* MoW₂S₆, two-dimensional (2D) nanosheet: DFT (r2SCAN) EA 4.19 eV
* rock-salt HfN (Fm-3m), (110) slab, 9.6 Å thin film: SevenNet-0 (machine-learned potential) specific surface energy 2.14 J/m²
* ordered PbS₀.₅Se₀.₅ (R-3m), (11-20) slab, 6.4 Å thin film: revPBE electron work function 4.17 eV
* wurtzite AlAs, (11-20) slab, 10.0 Å thin film: DFT (PBE) VBM depth below vacuum 5.35 eV; vs experimental value: AlAs (F-43m): ionisation energy = 6 eV
* ordered InTe₀.₅Se₀.₅ (R3m): PBE+D3(BJ) a-axis lattice constant 4.174 Å, c-axis lattice parameter 25.36 Å, calculated density 5.679 g cm⁻³, nearest-neighbor distance averaged over all atoms 2.747 Å, average spacing between neighboring layers 8.453 Å
* SnGeSi₄ (Imm2), (100) slab, 6.0 Å slab, dangling bonds saturated with H: DFT (PBEsol) calculated electronic band gap 1.05 eV
* Mo4Se7Te (P3m1): PBE+D3(BJ) a-axis lattice constant 3.304 Å, c-axis lattice parameter 25.71 Å
* FeNbB (P31m), point defect V_B⁰ (6-fold site), vs. pure elements, 27 atoms/cell: DFT (PBEsol) formation enthalpy 2.04 eV
* AlInY₆N₈ (C2/m), point defect V_Y⁰ (site 3 of 3), vs. pure elements, 32 atoms/cell: DFT (r2SCAN) (remark: doubtful: it includes the strain energy of another functional's geometry) formation enthalpy 8.93 eV
* SnHfO₄ (Cmmm): DFT (r2SCAN) enthalpy of formation -2.89 eV per atom
* Y2AlSnGe2, (100) film, about 10 Å thick (on the ordered crystal's own axes), with Sc for the outermost Y: DFT (PBEsol) (remark: doubtful) DOS within ~0.2 eV of E_F 0.529 states/eV per atom
* SnPb₂I₆ (P-3m1): PBE+D3(BJ) a-axis lattice constant 4.528 Å, c-axis lattice parameter 20.93 Å
* SnTiO₄ (F-43m), point defect Al_Ti, 1 out of 4: DFT (PBEsol) a-axis lattice constant 8.567 Å, mean dopant–neighbour distance over the 4 closest atoms 1.737 Å, change in average atomic volume -1.398 %
* Lu₂PBi (R-3m), (11-20) slab, 6.0 Å thin film: DFT (PBE) (remark: doubtful: it includes the strain energy of another functional's geometry) specific surface energy 1.15 J/m²
* K3TaNb2O9 (Amm2): SCAN calculated largest energy gap near the Fermi level 2.433 eV, calculated E_LUMO − E_HOMO 2.433 eV
* D023 Al₃Zr, (100) slab, 10.0 Å thin film: r²SCAN+D3(BJ) electron work function 4.32 eV; vs experimental value: Al3Zr (phase not stated): work function = 3.31 eV (1400 K, approximate)
* ordered GaP₀.₈As₀.₂ (R3m): DFT (PBEsol) calculated E_g^dir 1.279 eV; vs experimental value: GaP0.8As0.2 (alloy, F-43m): smallest direct gap = 2.44 eV (polycrystal, 1e+17 carriers per cm³, 300 K, electroreflectance)
* GaIn₅Pt₃ (I-4m2), (100) slab, 6.8 Å thin film: AM05 electron work function 4.13 eV
* HfSTe (P3m1), two-dimensional (2D) nanosheet, 1-layer: rev-vdW-DF2 cleavage energy E_cl 0.36 J/m²
* Al₅InAs₆ (P1), point defect V_As⁰ (site 2 of 6), 24-atom supercell: DFT (PBEsol) calculated largest energy gap near the Fermi level 0.295 eV, calculated E_LUMO − E_HOMO 0.000 eV
* Al₄ZnNi (I422), (100) slab, 12.1 Å thin film: DFT (PBEsol) DOS within ~0.2 eV of E_F 0.443 states/eV per atom
* Al₂GaIn₃N₆ (P1), point defect P_N (site 2 of 6), 1 out of 12: HSEsol calculated largest energy gap near the Fermi level 1.005 eV, calculated E_LUMO − E_HOMO 1.005 eV
* α-cristobalite SiO2 (P41212), neutral O vacancy, 24-atom cell, O-rich: DFT (r2SCAN) formation enthalpy 5.54 eV
* SrFI (P4/nmm), two-dimensional (2D) nanosheet, 2L: PBE+D3(BJ) nearest-neighbor distance averaged over all atoms 2.810 Å, thickness excluding van der Waals radii 14.95 Å, average spacing between neighboring layers 8.910 Å
* W₃Ti₃C₅ (Cm), substitutional vanadium on the Ti site (site 1 of 2), 1 out of 9: DFT (PBEsol) energy of substitution 1.15 eV
* ordered Al₀.₅Ga₀.₅As (Cm): DFT (LDA) average distance d_avg from Ga to the 4 nearest atoms 2.442 Å, average distance d_avg from Al to the 4 nearest atoms 2.437 Å
* ordered Si₀.₅Ge₀.₂₅Sn₀.₂₅ (R3m), (11-20) slab, 6.1 Å slab, dangling bonds saturated with H: DFT (LDA) EA 3.40 eV
* InPd (Pm-3m), (110) slab, 6.9 Å thin film: DFT (PBEsol) specific surface energy 0.95 J/m²
* InGaSSe (P3m1), sheet, 3 layers: DFT (LDA) CBM effective mass 0.17 mₑ
* B₃N₂P (P3m1), (11-20) slab, 5.5 Å thin film: DFT (PBEsol) nearest-neighbor distance averaged over all atoms 1.512 Å, separation of the film's two opposite outermost atomic planes 5.686 Å, minimum interatomic distance 1.407 Å
* Mo₂W₂NbC₅ (P3m1), point defect Fe_W (site 2 of 2), 1 out of 8: DFT (PBEsol) energy of substitution 1.50 eV
* tetragonal PbTiO3 (P4mm): DFT (r2SCAN) V/N 12.9 Å^3/atom; vs experimental value: volume = 12.63 Å³/atom (diffraction)